AlSiS₃ in R3̄, temperature: 300; HSE06+D3; largest eigenvalue of the κ_l tensor at room temperature (HSE06 + BTE) 23.17 W/m·K; average isotopically pure lattice thermal conductivity at room temperature (BTE, HSE06) 16.96 W/m·K; HSE06-BTE ratio of four-phonon to total scattering for heat-conducting modes at room temperature 3.5 %; mean free path above which phonons carry half of the heat at room temperature (Boltzmann transport, HSE06) 69.0 nm; lattice thermal conductivity κ_a at room temperature (Boltzmann transport, HSE06 hybrid functional) 23.17 W/m·K; κ_lat along the b axis at room temperature from the phonon Boltzmann equation in HSE06 23.17 W/m·K
TaAlO₄ in I4₁md, temperature: 300; hybrid DFT (HSE06); largest eigenvalue of the κ_l tensor at room temperature (HSE06 + BTE) 10.97 W/m·K; average isotopically pure lattice thermal conductivity at room temperature (BTE, HSE06) 10.86 W/m·K; HSE06-BTE ratio of four-phonon to total scattering for heat-conducting modes at room temperature 4.8 %; mean free path above which phonons carry half of the heat at room temperature (Boltzmann transport, HSE06) 42.0 nm; lattice thermal conductivity κ_a at room temperature (Boltzmann transport, HSE06 hybrid functional) 10.97 W/m·K; κ_lat along the b axis at room temperature from the phonon Boltzmann equation in HSE06 10.97 W/m·K [experiment: TaAlO4 (C2/m): thermal conductivity 3.9 W/(m K) (polycrystal, 94.5% dense, 298 K, laser flash with DSC heat capacity)]
AlLiSi₇As₂ in P6₃mc, temperature: 300; hybrid DFT (HSE06) (remark: k-mesh untested); largest eigenvalue of the κ_l tensor at room temperature (HSE06 + BTE) 38.28 W/m·K; average isotopically pure lattice thermal conductivity at room temperature (BTE, HSE06) 28.10 W/m·K; lattice thermal conductivity κ_a at room temperature (Boltzmann transport, HSE06 hybrid functional) 38.28 W/m·K; κ_lat along the b axis at room temperature from the phonon Boltzmann equation in HSE06 38.28 W/m·K; component of the lattice thermal conductivity tensor along c at room temperature (DFT-HSE06, BTE) 5.34 W/m·K
SnPtO₄ in I4₁md, temperature: 300; hybrid DFT (HSE06); largest eigenvalue of the κ_l tensor at room temperature (HSE06 + BTE) 48.09 W/m·K; average isotopically pure lattice thermal conductivity at room temperature (BTE, HSE06) 36.59 W/m·K; HSE06-BTE ratio of four-phonon to total scattering for heat-conducting modes at room temperature 7.0 %; mean free path above which phonons carry half of the heat at room temperature (Boltzmann transport, HSE06) 101.2 nm; lattice thermal conductivity κ_a at room temperature (Boltzmann transport, HSE06 hybrid functional) 29.27 W/m·K; κ_lat along the b axis at room temperature from the phonon Boltzmann equation in HSE06 29.27 W/m·K